First-principles data

cubic Sr(NO₃)₂ in Pa-3 by r2SCAN+D4 → calculated least direct gap 4.40 eV
sillenite Bi₁₂SiO₂₀, r2SCAN-optimized structure by DD-RSH-CAM with spin-orbit coupling → calculated least direct gap 4.18 eV
beta-Ag₈SnSe₆ by r2SCAN meta-GGA (remark: it relaxed far from the starting structure) → calculated least direct gap 0.36 eV [lab value: band gap 0.83 eV (optical absorption edge)]
cubic LiZnP in F-43m, r2SCAN-optimized structure by G0W0 from HSE06 → calculated least direct gap 2.85 eV
hexagonal La₃CuGeSe₇ in P6₃, r2SCAN+rVV10 optimized structure by r2SCAN0 → calculated least direct gap 3.08 eV [lab value: band gap 2.0 eV (hexagonal, approximate value)]
α-AgGaO₂ in R-3m by r2SCAN+D4 → calculated least direct gap 2.36 eV [lab value: AgGaO2 (β, Pna21): band gap 2.1 eV]
skutterudite CoAs3 in Im-3, on the r2SCAN structure by B3LYP → calculated least direct gap 0.87 eV [lab value: band gap 0.25 eV (thermal gap, approximate)]
rock-salt BaS by HSE06+D3 → calculated least direct gap 3.16 eV [lab value: smallest direct gap 3.94 eV (NaCl structure, 2 K, at X)]
rhombohedral Ni₃TeO₆ in R3, after r2SCAN+U structural relaxation by LC-ωPBE → calculated least direct gap 8.84 eV [lab value: optical gap 2.6 eV (roughly, the onset of strong interband transitions, at 4.2 and 300 K, from optical transmittance, on a single crystal)]
orthorhombic BaZnF₄ in Cmc2₁ by r2SCAN+D3 → calculated least direct gap 5.45 eV
CaTa4O11 in P6322, on the r2SCAN structure by QSGW with the vertex → calculated least direct gap 6.53 eV [lab value: band gap 4.5 eV (optical transmission)]
α-InCl, r2SCAN+rVV10 optimized structure by r2SCAN0 → calculated least direct gap 3.44 eV